Task: estimate the PBEsol result for Mg2Zn3S5 (R3m) (+1.5% biaxial strain in the (0001) plane).
Answer: volume 20.9 Å³ per atom

Q: What does PET-OMat-S (machine-learned potential) give for sodium potassium nickel fluoride (NaKNiF4) (I4mm)?
A: The volume is 14.5 Å³ per atom.

Task: estimate the PET-MAD-S 1.6+D3(BJ) (machine-learned potential) result for KNO3 (Pmmn) (P21/c symmetry prior to optimization).
Answer: volume 13.3 Å³ per atom
As measured, KNO3 (R3m) has a volume of 15.92 Å³/atom (diffraction).

Q: What does r²SCAN+rVV10 give for α-O5V2 (Pmmn)?
A: The volume is 12.3 Å³ per atom.
As measured, it has a volume of 12.91 Å³/atom (diffraction).

Q: What does PBE+U give for Ba2ScFeO5 (Imma)?
A: The volume is 15.8 Å³ per atom.

Q: What does PET-OMat-S (machine-learned potential) give for cadmium zinc telluride (CdZnTe2) (P-4m2)?
A: The volume is 32.8 Å³ per atom.

Task: estimate the PBEsol result for α-KHF2 (I4/mcm) (-1.5% uniaxial strain along [110]).
Answer: volume 13.2 Å³ per atom
When unstrained KHF2 (I4/mcm) is measured, the volume is 13.68 Å³/atom (diffraction).

Q: What does rev-vdW-DF2 give for molybdenum rhenium selenide (MoReSe4) (P-6m2)?
A: The volume is 20.3 Å³ per atom.